Crystal  Symmetry  System  Functional  Remark  Result  measured
Ba$_3$CrN$_3$  #176  P = 5 GPa  PBE  -  electronic density of states near the Fermi level (within about 0.4 eV) 0.285 states/eV per atom  -
B$_8$FeNi  #12  -  PET-OMat-S (machine-learned potential)  -  average volume per atom 7.5 Å³/atom  -
wurtzite CdS  -  -  PET-MAD-S 1.6+D3(BJ) (machine-learned potential)  -  average volume per atom 25.0 Å³/atom  volume = 25.12 Å³/atom (diffraction)
La$_2$MnO$_6$Sn  #12  -  PBEsol  -  net magnetic moment μ 0.50 μB per atom  -
Na2NiO2  Immm  -  B3LYP  -  calculated smallest direct gap 3.887 eV  -
Cr$_2$N$_2$VW  #99  -  PBE  doubtful  formation energy -0.46 eV atom⁻¹  -
TiMoN2  P-3m1  -  PET-OMat-S (machine-learned potential)  -  elastic modulus C$_{44}$ 211.4 GPa  -
LaLuO$_3$  #12  -  HSE06@PBE  -  calculated smallest direct gap 5.803 eV  LaLuO3 (perovskite, Pnma): optical gap = 5.6 eV
Ge3Si7  R3m  at 6 GPa  r2SCAN0  -  calculated smallest direct gap 2.645 eV  -
ordered NaCl$_{0.6}$I$_{0.4}$  #12  +0.5% (001) biaxial strain  PET-OMAD-S (machine-learned potential)  -  average volume per atom 26.6 Å³/atom  -
Al$_3$B$_2$N$_6$Y  #156  -  PBE  -  calculated smallest direct gap 2.529 eV  -
Fe3CoS2Se2  Pm  -3% uniaxial strain along [100], other dimensions held  PBEsol  -  electronic density of states near the Fermi level (within about 0.2 eV) 0.741 states/eV per atom; strain energy 10.95 meV atom⁻¹; uniaxial normal stress (compression negative) -9.139 GPa  -
AlAsGa$_5$N$_5$  #8  -  SevenNet-l3i5 (machine-learned potential)  -  compression modulus 132 GPa  -
WSe3  P6/mmm  at 8 GPa  PET-OMAD-S (machine-learned potential)  -  average volume per atom 28.2 Å³/atom  -
N$_4$PbSi$_2$  #9  -  GLLB-SC  -  conduction-band effective mass 0.26 m₀  -
C$_2$N$_5$Nb$_6$W  #156  (0001) in-plane biaxial strain of +1.5%, no out-of-plane cell relaxation  PW91  doubtful: it includes the strain energy of another functional's geometry  strain energy -7.996 meV atom⁻¹  -
BiSbSeTe$_2$  -  atomically thin sheet  PBEsol  doubtful  valence band maximum below the vacuum level 5.00 eV  -
HfNiSn  #216  in the HfPdSn lattice  PBE  without LO-TO splitting  top zone-centre optical mode 175 cm-1  -
Co$_7$K$_4$Pb$_2$  #166  -  PBE  -  average volume per atom 25.9 Å³/atom  -
AsGaTi$_6$  #187  -2% (0001) biaxial strain  SevenNet-l3i5 (machine-learned potential)  -  average volume per atom 15.8 Å³/atom  -
C40 VGe2  P6422  -  PBE  -  electronic density of states near the Fermi level (within about 0.2 eV) 0.653 states/eV per atom  -
BaO$_6$SrZr$_2$  #25  -  MACE-MPA-0 (machine-learned potential)  -  lowest optical phonon frequency at Γ (imaginary shown as negative) 53.97 cm-1  -
CaFeMnP$_2$  #119  -  PBEsol  -  cell length a 3.823 Å; c lattice constant 9.655 Å; mass per unit volume 5.009 g/cm^3; mean nearest-neighbour distance 2.356 Å; min. P–1NN distance 2.190 Å; longest P bond length in the first coordination shell 2.190 Å  -
double perovskite BiBr$_6$Cs$_2$In  #225  -  PBEsol  -  average volume per atom 39.6 Å³/atom  -
O$_3$RuV  #161  -  PBE  -  formation energy -1.60 eV atom⁻¹  -
SiC7  P-43m  +1% biaxial strain in the (001) plane  PBE  -  ε(0) 7.2  -
Ca$_3$O$_4$Zn  #187  -  LDA  without LO-TO splitting  top zone-centre optical mode 623 cm-1  -
NZr  #194  initially P63/mmc  PBE  doubtful  Fermi velocity averaged over the Fermi surface 4.635 10⁵ m/s  -
PtNi2  P-3m1  -  LDA  -  electronic density of states near the Fermi level (within about 0.2 eV) 1.650 states/eV per atom; Fermi velocity averaged over the Fermi surface 2.790 10⁵ m/s; spin polarisation of the electronic states near the Fermi level -72.15 %; largest single-site spin moment (m$_{max}$) 0.726 μB  -
BrGe$_2$P  -  atomically thin sheet, ε$_{biax}$ = +1% in plane  HSE03  -  calculated smallest direct gap 1.584 eV  -
AsMnZr  #62  -  PBE  -  formation energy -0.78 eV atom⁻¹  -
Au$_2$BiO$_4$Sc  #164  -  MACE-MPA-0 (machine-learned potential)  without LO-TO splitting  top zone-centre optical mode 612 cm-1  -